Computed values

compound; symmetry; system; method; theoretical band gap [eV]; experimental value
Ni2SiO4; Fd-3m; -; r2SCAN+rVV10; 2.40; -
Ag2In; C2/c; -; HSE; 0.00; -
CsHg2GaSe4; I222; -; r2SCAN+D4; 1.74; -
HfSc3Ta4Ga4; I4mm; -3% uniaxial strain parallel to [100]; HSE; 0.00; -
TaZnSi2; P4/mmm; -; HSE; 0.00; -
TeSbI; P21/m; -; DD-PBE0; 1.29; TeSbI (phase not stated): optical gap 1.28 eV (in the basal plane, E perpendicular to c)
KInCl3; R3; under biaxial strain of +0.5% in the (0001) plane; GGA-PBEsol; 1.91; -
Sr2CaSe3; P-3m1; -; DD-RSH-CAM; 3.54; -
TaRhZn2; P4mm; -; HSE; 0.00; -
Au3Cu; Cmmm; -; HSE; 0.00; Au3Cu (ordered L1_2, Pm-3m): band gap 0 eV (metallic, no gap)
Rb2Li2PtO4; C2/m; -; HSE; 2.84; -
zincblende magnesium telluride; -; +0.8% uniaxial strain parallel to [001]; DSH; 3.69; unstrained MgTe (F-43m): band gap 3.67 eV (2 K)
macedonite (PTO); -; -; evGW0@r2SCAN; 3.51; -
Ga3P2As; P3m1; -; GW (G₀W₀@PBE); 1.77; -
NiPt2Ag3Bi6; R-3; -; HSE; 0.00; -
Rb2TeBr3Cl3; Cm; -; HSE12; 3.27; -
2H-molybdenum ditelluride; -; -; HSE; 1.19; band gap 1.0 eV (2H)
In4Al3P6Sb; Cm; shear strain of +1.5% between the [001] and [010] directions; HSE; 1.79; -
GdVO4; P2/c; on the lattice of GdTaO4; r²SCAN; 2.24; -
TiMoAl; P63/mmc; -; r²SCAN; 0.00; -
AlZr2Au3; P4/mmm; -; r2SCAN-L; 0.00; -
Cs2Pd2CoS4; Fmmm; -; LDA+U; 0.00; -
Mo3S5Te; Cm; -; rev-vdW-DF2; 0.70; -
ordered Sr0.25Ca0.75S; Cmmm; -; GGA-PBEsol; 2.17; -
LiGaSeS; I212121; -1.5% biaxial strain in the (001) plane; GW (G₀W₀@HSE06); 4.52; -
Mg4ScAg3; Im-3m; -; LDA (VWN); 0.00; -
Sr2Rh2GeSi; P4mm; -; OFR2; 0.00; -
Y2NBr3; C2/m; -; r²SCAN; 2.20; -
IGZO; R3m; at 2.5 gigapascals; evGW0@PBEsol; 3.35; InGaZnO4 (phase not stated) at ambient pressure: band gap 3.4 eV
ScTi5; P-62m; -; OFR2; 0.00; -
MoPd3; P63/mmc; -; OFR2; 0.00; -
Cs2AuScH6; Cm; -; rMS-RPBEl; 2.54; -